Computed values

According to DFT-PBEsol, Ca2USb2O10 (C2/m) has a hole mass (harmonic mean over directions) of 2.037 m_e.
At the DFT-HSE06 level, AlPSSe3 (P1, No. 1) shows a volume of 26.1 Å³/atom.
According to DFT (LDA), ZnMn3Ca4 (Pmm2, No. 25) (pressure: 4.5 GPa) has a density of states within about 0.2 eV of the Fermi level of 1.059 states/eV per atom, a spin polarisation near the Fermi level of -45.07 % and a largest spin moment on one atom of 3.542 μB.
At the rVV10 level, Sn2SiSSe5 (P3m1, No. 156) shows a theoretical smallest direct gap of 0.266 eV.
According to DFT-r2SCAN, SnHfPb2O6 (P4/mmm, No. 123) has a mean electron mass of 0.30 m_e.
According to r²SCAN0, rock-salt BaO has a volume of 21.0 Å³/atom.
According to DFT-PBEsol, SnTi2N (P63/mmc, No. 194) (under biaxial strain of +2% in the (0001) plane, other dimensions fixed) has a density of states within about 0.2 eV of the Fermi level of 0.692 states/eV per atom, an energy relative to the unstrained cell of 10.62 meV/atom and a mean in-plane stress, positive in tension of 6.235 GPa.
According to DFT-PBEsol, NbMnCdZnO6 (P1, No. 1) (↑↓↑↓ spin stacking of (010) planes) has a theoretical band gap of 0.60 eV.
According to SCC-DFTB+LJ (tight binding), C18H12 (C2/c) (at 2 GPa) (remark: doubtful) has a hole mass (harmonic mean over directions) of 6.349 m_e.
According to rVV10, COS (R3m) (remark: without LO-TO splitting) has a top optical phonon of 1963 cm-1. When COS (R3m) is measured, the highest zone-centre phonon is 2004 cm⁻¹ (film, 65 K, infrared transmission at normal incidence).
According to LC-ωPBE, B2Al4As5P (P3m1, No. 156) has a theoretical band gap of 5.93 eV.
At the AM05 level, SrCu3Sn4O12 (Im-3) shows a net moment of 0.15 μB/atom.
At the RPA@r²SCAN level, Ni2B3 (P63/mmc, No. 194) shows an energy of formation of 0.12 eV/atom.
At the DFT-r2SCAN level, Al4Ga3InN2Sb6 (Cm, No. 8) shows a density of 4.702 g/cm³, a mean distance to the nearest neighbour of 2.400 Å, a lattice constant a of 26.52 Å, a lattice constant b of 4.245 Å, a lattice constant c of 7.580 Å and a β of the conventional cell of 99.85 °.
At the HSE06+D3 level, HgO (P3221) (-0.75% biaxial strain in the (10-10) plane) shows a theoretical smallest direct gap of 2.777 eV, an energy relative to the unstrained cell of 0.467 meV/atom and a mean in-plane stress, positive in tension of -0.419 GPa.
According to DFT (LDA), VMo4STe9 (Cm, No. 8) (remark: doubtful: it includes the strain energy of another functional's geometry) has an energy of formation of -0.28 eV/atom.
According to DFT-PBEsol, Hg8S3O2SeTe2 (Pmm2, No. 25) has an energy of formation of -0.12 eV/atom.
According to PET-OMat-S (machine-learned potential), Pd5Mn4 (I4/mmm, No. 139) (remark: not the ground state) has a volume of 15.1 Å³/atom.
At the MACE-MPA-0 (machine-learned potential) level, Cu2CdO3 (Cmmm, No. 65) shows a volume of 12.1 Å³/atom.
At the Buckingham (force field) level, brookite TiO2 (Pbca) (+4.5% shear strain between [010] and [001]) shows an energy relative to the unstrained cell of 10.55 meV/atom and a shear stress of 7.091 GPa.
According to Hartree-Fock, CdP2 (Pna21) (at 4 GPa) has a theoretical band gap of 7.58 eV. Experiment gives CdP2 (P43212) at ambient pressure a band gap of 2.02 eV (single crystal, 293 K).
At the DFT-HSE06 level, Al2CaS4 (I422, No. 97) (uniaxial strain ∥ [100]: +1.6%) shows a theoretical smallest direct gap of 4.785 eV. When unstrained Al2CaS4 (Fddd) is measured, the band gap is 4.83 eV (single crystal, 13 K, optical absorption).
According to r²SCAN+D4, HgF (P63mc, No. 186) (remark: doubtful: it includes the strain energy of another functional's geometry) has an energy relative to the I4/mmm structure of 351.3 meV/atom.
At the DFT-r2SCAN level, ordered KBr0.8I0.2 (C2/m, No. 12) shows a density of 2.826 g/cm³, a mean distance to the nearest neighbour of 3.305 Å, a lattice constant a of 15.72 Å, a lattice constant b of 4.742 Å, a lattice constant c of 11.62 Å and a β of the conventional cell of 119.5 °.
At the DFT-r2SCAN level, CdZnSiO4 (P2/m) shows a median energy of the optical transitions of 10.40 eV.
According to DFT-r2SCAN, Ga2Ag2Eu (I4/mmm, No. 139) has an energy of formation of -0.37 eV/atom.
At the MS-B86bl level, Cd6ZnBa (P4/mmm, No. 123) (+1% biaxial strain parallel to (110)) shows a theoretical band gap of 0.00 eV.
According to DSH, CH3N3O2Se (P-1, No. 2) (at the lattice parameters of CH3N3O2S) has a theoretical smallest direct gap of 7.158 eV.
At the PET-OMAD-S+D3(BJ) (machine-learned potential) level, C8H6I4 (P-1) (at 6 GPa) (remark: without LO-TO splitting) shows a top optical phonon of 3067 cm-1.
At the HSEsol level, PdCo2Ni (P3m1, No. 156) shows a net moment of 1.20 μB/atom.
According to r²SCAN+SOC, Si10H16O5 (P1, No. 1) (pressure: 2 GPa) has a theoretical band gap of 3.36 eV.
At the TPSS level, GaAl3P3As (R3m) (on the lattice of GaAl3P3Sb) shows a theoretical smallest direct gap of 1.480 eV.